Crystal  Symmetry  Case  experiment  Method  Result
trigonal SnSSe  P3m1  -2.4% biaxial strain in the (0001) plane  -  r2SCAN+D3(BJ)  unit-cell parameter a 3.653 Å; cell parameter along the c axis 30.96 Å; crystal density 5.330 g/cm^3; ⟨dNN⟩ 2.608 Å; minimum distance from Sn to its nearest neighbors 2.568 Å; d_max from Sn to its first coordination shell 2.665 Å
tetragonal HfZrTiSiO8  I-4m2  +1.6% biaxial strain in the (001) plane  -  DFT-PBE  unit-cell parameter a 6.852 Å; cell parameter along the c axis 6.152 Å; crystal density 5.447 g/cm^3; ⟨dNN⟩ 1.805 Å; minimum distance from Ti to its nearest neighbors 1.807 Å; d_max from Ti to its first coordination shell 1.807 Å
monoclinic CdZnO2  Cm  +0.5% uniaxial strain along [010]  -  DFT-PBE  unit-cell parameter a 11.37 Å; lattice parameter b 3.427 Å; cell parameter along the c axis 5.998 Å; crystal density 6.052 g/cm^3; ⟨dNN⟩ 2.052 Å; minimum distance from O to its nearest neighbors 1.985 Å
cubic AgNi2Al  F-43m  at 6 GPa  -  DFT-PBEsol  unit-cell parameter a 5.815 Å; crystal density 8.520 g/cm^3; ⟨dNN⟩ 2.518 Å; minimum distance from Ni to its nearest neighbors 2.518 Å; d_max from Ni to its first coordination shell 2.518 Å; ΔV/V -3.227 %
cubic sodium iodide  Fm-3m  -  a = 6.473 Å, density 3.6689 g/cm³ (cubic, single crystal, 300 K)  DFT-PBEsol  unit-cell parameter a 6.392 Å; crystal density 3.812 g/cm^3; ⟨dNN⟩ 3.196 Å; minimum distance from Na to its nearest neighbors 3.196 Å; d_max from Na to its first coordination shell 3.196 Å
cubic silver orthophosphate  P-43n  -  a = 6.004 Å (diffraction structure determination), density 6.37 g/cm³  DFT-PBE  unit-cell parameter a 6.099 Å; crystal density 6.127 g/cm^3; ⟨dNN⟩ 1.883 Å
double perovskite Ba2ScNbO6  Fm-3m  -  a = 8.234 Å (X-ray powder diffraction)  DFT-PBEsol  unit-cell parameter a 8.191 Å; crystal density 6.146 g/cm^3; ⟨dNN⟩ 2.184 Å
K4InTaCl12  R-3m  -1.5% biaxial strain in the (0001) plane  -  DFT-PBEsol  unit-cell parameter a 6.938 Å; cell parameter along the c axis 35.54 Å; crystal density 2.951 g/cm^3; ⟨dNN⟩ 2.587 Å; minimum distance from Ta to its nearest neighbors 2.355 Å; d_max from Ta to its first coordination shell 2.355 Å
Sn  Pm-3m  at 1 GPa  Sn (A5, I41/amd) at ambient pressure: density 7.3 g/cm³ (298 K)  DFT-PBE  unit-cell parameter a 3.068 Å; crystal density 6.826 g/cm^3; ⟨dNN⟩ 3.068 Å; average of the 6 shortest interatomic distances from the Sn site 3.068 Å
tetragonal MgSn5O6  P4mm  -0.8% biaxial strain in the (001) plane  -  r2SCAN+D3(BJ)  unit-cell parameter a 3.789 Å; cell parameter along the c axis 14.33 Å; crystal density 5.760 g/cm^3; ⟨dNN⟩ 2.145 Å; minimum distance from Sn to its nearest neighbors 2.190 Å; d_max from Sn to its first coordination shell 2.242 Å
monoclinic MgCd2HgTe4  Cm  +2.4% uniaxial strain along [001]  -  DFT-PBEsol  unit-cell parameter a 15.07 Å; lattice parameter b 4.540 Å; cell parameter along the c axis 8.095 Å; crystal density 5.838 g/cm^3; ⟨dNN⟩ 2.800 Å; minimum distance from Te to its nearest neighbors 2.788 Å
trigonal Sn3PtSe8  P-3m1  -1.6% biaxial strain in the (0001) plane  -  r2SCAN+rVV10  unit-cell parameter a 3.741 Å; cell parameter along the c axis 24.51 Å; crystal density 6.614 g/cm^3; ⟨dNN⟩ 2.649 Å; minimum distance from Sn to its nearest neighbors 2.692 Å; d_max from Sn to its first coordination shell 2.693 Å
trigonal Pt4S3Se5  P3m1  -  -  PBE+D3(BJ)  unit-cell parameter a 3.700 Å; cell parameter along the c axis 18.95 Å; crystal density 9.396 g/cm^3; ⟨dNN⟩ 2.470 Å; minimum distance from S to its nearest neighbors 2.434 Å; d_max from S to its first coordination shell 2.436 Å
hexagonal Sc2FeO3S  P-6m2  spins ferromagnetic  -  DFT-PBEsol  unit-cell parameter a 3.315 Å; cell parameter along the c axis 10.49 Å; crystal density 3.755 g/cm^3; ⟨dNN⟩ 2.079 Å
orthorhombic Mn2PbBi  Amm2  -  -  DFT-PBE  unit-cell parameter a 4.149 Å; lattice parameter b 3.995 Å; cell parameter along the c axis 10.49 Å
orthorhombic Pt3NiSi4  Pmc21  -1.5% biaxial strain in the (001) plane  -  DFT-PBE  unit-cell parameter a 3.504 Å; lattice parameter b 11.71 Å; cell parameter along the c axis 5.606 Å; crystal density 10.92 g/cm^3; ⟨dNN⟩ 2.377 Å; minimum distance from Ni to its nearest neighbors 2.345 Å
orthorhombic Mg2Cd2STe3  Pmm2  -  -  DFT (r2SCAN)  unit-cell parameter a 4.493 Å; lattice parameter b 9.002 Å; cell parameter along the c axis 6.233 Å; crystal density 4.534 g/cm^3; ⟨dNN⟩ 2.651 Å
4H-SnS2  P63mc  -0.8% biaxial strain in the (0001) plane  unstrained SnS2 (4-layer polytype, P63mc): a = 3.647, c = 11.811 Å; unstrained SnS2 (α): density 4.5 g/cm³  PBE+D3(BJ)  unit-cell parameter a 3.639 Å; cell parameter along the c axis 11.73 Å; crystal density 4.514 g/cm^3; ⟨dNN⟩ 2.575 Å; minimum distance from S to its nearest neighbors 2.575 Å; d_max from S to its first coordination shell 2.576 Å
tetragonal CaPbTi2O6  P4mm  -  -  DFT-PBEsol  unit-cell parameter a 3.851 Å; cell parameter along the c axis 8.111 Å; crystal density 6.059 g/cm^3; ⟨dNN⟩ 1.994 Å
tetragonal TiCoNiAl  P4mm  -  -  DFT-PBEsol  unit-cell parameter a 2.905 Å; cell parameter along the c axis 5.816 Å; crystal density 6.512 g/cm^3; ⟨dNN⟩ 2.487 Å
marcasite-type nickel diantimonide  -  -1.5% biaxial strain in the (010) plane  NiSb2 (Pnnm): a = 5.17, b = 6.31, c = 3.83 Å (on the paper's own axes); unstrained NiSb2 (nisbite, Pnnm): density 8 g/cm³ (calculated from X-ray cell)  DFT-PBE  unit-cell parameter a 5.143 Å; lattice parameter b 6.424 Å; cell parameter along the c axis 3.837 Å; crystal density 7.917 g/cm^3; ⟨dNN⟩ 2.553 Å; minimum distance from Ni to its nearest neighbors 2.553 Å
face-centered cubic lithium metal  -  -  a = 4.388 Å (γ, fcc, cold-worked, below -201 C), density 0.5445 g/cm³ (ccp, 78 K)  DFT-PBE  unit-cell parameter a 4.327 Å; crystal density 0.569 g/cm^3; ⟨dNN⟩ 3.059 Å
trigonal Ga4TeSe3  P3m1  +0.75% uniaxial strain along [1-100]  -  PBE+D3(BJ)  unit-cell parameter a 3.880 Å; cell parameter along the c axis 16.01 Å; crystal density 5.143 g/cm^3; ⟨dNN⟩ 2.493 Å; minimum distance from Se to its nearest neighbors 2.506 Å; d_max from Se to its first coordination shell 2.515 Å
rhombohedral CdFe2B2O7  R-3c  -  -  PBE+U  unit-cell parameter a 4.989 Å; cell parameter along the c axis 47.88 Å